Calculated properties

triclinic (C3H3N3)2(I2) (P-1) was studied in HSE06, where its theoretical band gap equals 2.53 eV.
Within r2SCAN, monoclinic YO2H (P21/m) is found to have a theoretical band gap of 4.77 eV.
orthorhombic PtAgKO2 (Cmcm) was studied in HSE06, where its theoretical band gap equals 2.29 eV.
Within r2SCAN, rhombohedral Sn2Ru5Mg2Sb (R-3m) is found to have a theoretical band gap of 0.00 eV.
Within HSE06, triclinic Bi3O4HF2 (P1) is found to have a theoretical band gap of 4.27 eV.
NaNO2 (Pmmn) was studied in HSE06, where its theoretical band gap equals 4.00 eV. When NaNO2 (phase not stated) is measured, the optical gap is 3.14 eV (single crystal, 298 K, approximate value, ferroelectric phase, intrinsic absorption edge).
tetragonal In2AgLiTe4 (I-4) was studied in DD-r²SCANH with spin-orbit coupling, where its theoretical band gap equals 1.64 eV.
tetragonal GaInLi2Te4 (I-42m) was studied in HSEsol, where its theoretical band gap equals 1.60 eV.
tetragonal CaSiN2 (I-42d) was studied in an optimally tuned hybrid, where its theoretical band gap equals 5.96 eV. In experiments on CaSiN2 (orthorhombic, Pbca), the optical gap is 4.16 eV (powder, diffuse reflection spectrum).
Li2O (Pnma) was studied in DD-r²SCANH, where its theoretical band gap equals 9.63 eV. As measured, Li2O (Fm-3m) has an optical gap of 6.6 eV (optical absorption).
tetragonal Ba2TeCl3 (I4/mmm) was studied in PBE, where its theoretical band gap equals 1.55 eV.
Within HSE06, monoclinic Lu2NaHF6 (C2/m) is found to have a theoretical band gap of 6.41 eV.